Calculated properties

r²SCAN+rVV10 gives orthorhombic MoPt3 [Pmmm] a cell volume per atom of 15 Å³ per atom.

PBEsol gives orthorhombic Pb3Si [Pmma] a cell volume per atom of 35 Å³ per atom.

LDA gives rhombohedral InSbO3 [R3m] (3 GPa) a cell volume per atom of 15 Å³ per atom.

PET-OMat-S (machine-learned potential) predicts that orthorhombic Ag2SnSTe2 [Cmc2_1] has a cell volume per atom of 31 Å³ per atom.

PBEsol predicts that orthorhombic NaLiBeS2 [Ima2] has a cell volume per atom of 16 Å³ per atom.

PBEsol gives orthorhombic CdS (cadmium(II) sulfide) [Cmc2_1] a cell volume per atom of 25 Å³ per atom. As measured, CdS (F-43m) has a volume of 24.81 Å³/atom (diffraction).

SCAN+rVV10 gives CdSnGeZnO4 [Pm] a cell volume per atom of 14 Å³ per atom.

HSE06 predicts that Ba2Sr2InGa3Al4 [I4mm] has a cell volume per atom of 28 Å³ per atom.

HSE06+D3(BJ) gives monoclinic In2Al2Te3S3 [Cm] a cell volume per atom of 26 Å³ per atom.

PET-OMAD-S (machine-learned potential) predicts that chalcopyrite copper indium ditelluride (-3% [100] uniaxial strain) has a cell volume per atom of 30 Å³ per atom. In the lab, unstrained CuInTe2 (I-42d) shows a volume of 29.33 Å³/atom (diffraction).

r2SCAN predicts that NaBaTeF [P4/nmm] has a cell volume per atom of 28 Å³ per atom.

rVV10 gives monoclinic La2SeSAt2 [Cm] a cell volume per atom of 38 Å³ per atom.

HSE06 gives tetragonal RuIn3 [P4_2/mnm] a cell volume per atom of 22 Å³ per atom.

r2SCAN predicts that KCu4S3 [P4/mmm] has a cell volume per atom of 17 Å³ per atom.

PBEsol predicts that tetragonal In4AlPBi4 [I-4m2] has a cell volume per atom of 34 Å³ per atom.

BEEF-vdW predicts that rhombohedral Al5P3Sb2 [R3m] has a cell volume per atom of 24 Å³ per atom.